When KLiTa2O6 in R32 (at 8 GPa) is calculated with DFT-PBE, the calculated minimum direct band gap is 2.808 eV.
We ran PET-MAD-S 1.6 (machine-learned potential) on Sc<sub>4</sub>Al<sub>3</sub>N<sub>7</sub> in #166 (under biaxial strain of -1.5% in the (0001) plane) and found that its V/N is 9.7 Å³/atom.
We ran DFT-HSE06 on As<sub>2</sub>Se<sub>3</sub> in #12 and found that its calculated band-gap energy is 0.96 eV. As measured, As2Se3 (amorphous) has an optical gap of 1.76 eV (300 K, liquid quenched).
When ZrTa in Cmmm is calculated with DFT-PBEsol, the V/N is 19.4 Å³/atom.
We ran LAK on RhPt in R-3m and found that its near-Fermi-level density of states (DOS, window half-width ≈ 0.2 eV) is 1.587 states/eV per atom and its average v<sub>F</sub> is 4.503 10⁵ m/s.
We ran DFT-r2SCAN on Rb<sub>3</sub>BiCl<sub>6</sub> in #225 and found that its V/N is 38.1 Å³/atom.
When RbInSiO<sub>4</sub> in #173 is calculated with HSE06@PBE, the calculated band-gap energy is 4.48 eV.
We ran DFT-PBEsol on a two-dimensional (2D) nanosheet of CdGeI<sub>6</sub> and found that its length of lattice vector a is 7.104 Å, its ⟨d<sub>NN</sub>⟩ is 2.778 Å, its thickness d from the bottommost to the topmost atom is 3.274 Å, its minimum distance from I to its nearest neighbors is 2.755 Å and its longest I–X distance (X = first-shell neighbor) is 2.940 Å.
We ran DFT-PBE on NiFe in P4mm (-1% biaxial strain in the (001) plane) and found that its V/N is 11.2 Å³/atom. In the lab, unstrained NiFe (P4/mmm) shows a volume of 11.49 Å³/atom (diffraction).
We ran DFT-PBEsol on Sr<sub>2</sub>ZrSnO<sub>6</sub> in #25 and found that its electron band mass is 0.32 m_e.
We ran PET-OMat-S (machine-learned potential) on purple plague (AuAl<sub>2</sub>) (+1.5% axial strain in the [001] direction) and found that its strain energy per atom is -0.183 meV/atom and its σ (uniaxial, tension positive) is -0.217 GPa.
When Li<sub>2</sub>NbOsO<sub>6</sub> in #146 (under biaxial strain of -0.8% in the (0001) plane) is calculated with DFT-PBEsol (remark: doubtful), the strain energy per atom is 0.845 meV/atom and the average in-plane normal stress (+ tensile, − compressive) is -1.657 GPa.
When tsumoite (BiTe) (under biaxial strain of -1.5% in the (0001) plane) is calculated with PBE+D3(BJ), the length of lattice vector a is 4.351 Å, the c-axis length is 24.18 Å, the crystallographic density D<sub>x</sub> is 8.456 g/cm^3, the ⟨d<sub>NN</sub>⟩ is 3.085 Å, the minimum distance from Te to its nearest neighbors is 3.057 Å and the longest Te–X distance (X = first-shell neighbor) is 3.233 Å. Experimentally, unstrained BiTe (P-3m1) has a = 6.47 Å (298 K). Experimentally, unstrained BiTe (tsumoite, P-3m1) has a density of 8.16 g/cm³ (measured specific gravity).
When MnZnHf<sub>2</sub>O<sub>6</sub> in #146 is calculated with DFT-PBE, the crystallographic density D<sub>x</sub> is 7.867 g/cm^3, the ⟨d<sub>NN</sub>⟩ is 2.055 Å, the length of lattice vector a is 5.405 Å, the c-axis length is 14.35 Å and the average distance from the Hf site to its 6 nearest neighbors is 2.102 Å.
We ran DFT-PBE on HfTi<sub>3</sub>O<sub>8</sub> in #8 (pressurized to 10 GPa) and found that its longest Hf–X distance (X = first-shell neighbor) is 2.371 Å and its volume strain ε<sub>V</sub> is -6.183 %.
When InAu<sub>3</sub>O<sub>2</sub> in #67 is calculated with DFT (LDA) (remark: doubtful: it relaxed to a cell whose proportions differ from the given one's by over 8%), the V/N is 17.8 Å³/atom.
When Ta3WVC5 in Imm2 (+2% biaxial strain in the (001) plane, other dimensions held) is calculated with DFT-PBEsol, the near-Fermi-level density of states (DOS, window half-width ≈ 0.2 eV) is 0.477 states/eV per atom, the strain energy per atom is 20.37 meV/atom and the average in-plane normal stress (+ tensile, − compressive) is 14.96 GPa.
When ZrSi<sub>2</sub>O<sub>6</sub> in #5 is calculated with DFT-PBEsol, the V/N is 15.7 Å³/atom.
We ran PBE+D3 on Ca3LaPb8 in P-4m2 (remark: doubtful: it includes the strain energy of another functional's geometry) and found that its formation energy from the elements is -0.30 eV/atom.
We ran PBE+D3(BJ) on NbMo<sub>3</sub>S<sub>8</sub> in #187 (under biaxial strain of +1.5% in the (0001) plane) and found that its strain energy per atom is 5.961 meV/atom and its average in-plane normal stress (+ tensile, − compressive) is 3.814 GPa.
We ran r2SCAN+D4 on AgBiAsI in R3m and found that its formation energy from the elements is -0.20 eV/atom.
We ran rigid-ion Morse (force field) on Ba<sub>2</sub>SrTi<sub>3</sub>O<sub>9</sub> in #164 (-2% axial strain in the [11-20] direction) and found that its V/N is 12.5 Å³/atom.
We ran PET-OMat-S (machine-learned potential) on SnSi<sub>7</sub> in #146 (under biaxial strain of -4.5% in the (11-20) plane) and found that its strain energy per atom is 36.99 meV/atom and its average in-plane normal stress (+ tensile, − compressive) is -6.958 GPa.
We ran PET-OMat-S (machine-learned potential) on NbNi<sub>9</sub>Zn<sub>2</sub> in #123 (remark: without LO-TO splitting) and found that its highest optical phonon frequency at Γ is 268 cm-1.
We ran DFT-PBEsol on AuAlZr<sub>2</sub>O<sub>6</sub> in #25 (pressurized to 5 GPa) and found that its length of lattice vector a is 3.533 Å, its b-axis lattice constant is 8.919 Å, its c-axis length is 4.028 Å, its crystallographic density D<sub>x</sub> is 6.573 g/cm^3, its ⟨d<sub>NN</sub>⟩ is 1.970 Å and its average distance from the Zr site to its 5 nearest neighbors is 2.022 Å.
We ran DFT-PBEsol on Fe2CoNi in P4/mmm (+2% biaxial strain in the (001) plane) and found that its strain component in the direction normal to (001) is -2.514 %.
When HfSnO<sub>4</sub> in #115 (constrained to the HfTiO<sub>4</sub> lattice) is calculated with DFT-PBE, the calculated minimum direct band gap is 2.348 eV.
We ran DFT-PBEsol on Pb<sub>2</sub>ZrSnO<sub>6</sub> in #99 (under biaxial strain of -0.75% in the (100) plane) (remark: doubtful) and found that its orientationally averaged effective hole mass (harmonic average) is 0.951 m_e.
We ran DFT-PBE on Zr<sub>2</sub>HfTaGe<sub>4</sub> in #47 (under biaxial strain of +0.5% in the (010) plane) and found that its longest Zr–X distance (X = first-shell neighbor) is 2.758 Å and its strain component in the direction normal to (010) is -0.403 %.
When AsTaF<sub>8</sub> in #65 (pressurized to 1.5 GPa) is calculated with optB88-vdW, the calculated band-gap energy is 2.75 eV.
When Ga<sub>4</sub>SeS<sub>3</sub> in #156 (under biaxial strain of +1.5% in the (0001) plane) is calculated with PBE0@PBE, the calculated minimum direct band gap is 2.479 eV.
We ran DFT-PBEsol on MoAg in #166 (constrained to the MoCu lattice) and found that its ⟨d<sub>NN</sub>⟩ is 2.640 Å and its average distance from the Ag site to its 12 nearest neighbors is 2.681 Å.